DFT results

KCs<sub>3</sub>P<sub>2</sub>O<sub>6</sub>F<sub>2</sub> (Pmn2<sub>1</sub>) / GGA-PBEsol / enthalpy of formation: -2.48 eV atom⁻¹
orthorhombic perovskite sodium tantalate (Pnma) / r²SCAN (remark: doubtful: it includes the strain energy of another functional's geometry) / enthalpy of formation: -2.93 eV atom⁻¹; vs experimental value: formation enthalpy -1378 kJ/mol, or -2.856 eV/atom (orthorhombic perovskite, powder, 298 K, oxide melt solution calorimetry with thermochemical cycle)
YLaH<sub>6</sub>O<sub>6</sub> (P-6) / WC (remark: doubtful: it includes the strain energy of another functional's geometry) / enthalpy of formation: -2.07 eV atom⁻¹
TiHf<sub>2</sub>ZrO<sub>8</sub> (C222) / GGA-PBE / enthalpy of formation: -3.40 eV atom⁻¹
SnGa (I-4m2) / GGA-PBE / enthalpy of formation: 0.07 eV atom⁻¹
VSSe (P3m1), 2D sheet, 1-layer / SevenNet-l3i5 (machine-learned potential) (remark: doubtful: it includes the strain energy of another functional's geometry) / enthalpy of formation: -0.75 eV atom⁻¹
PtSn<sub>3</sub>S<sub>3</sub>Se<sub>3</sub>Te<sub>2</sub> (Pm) / MACE-MPA-0 (machine-learned potential) (remark: doubtful: it relaxed to a cell whose proportions differ from the given one's by over 8%) / enthalpy of formation: -0.29 eV atom⁻¹
CdZnLi<sub>4</sub>Cl<sub>8</sub> (F-43m) / GGA-PBEsol / enthalpy of formation: -1.56 eV atom⁻¹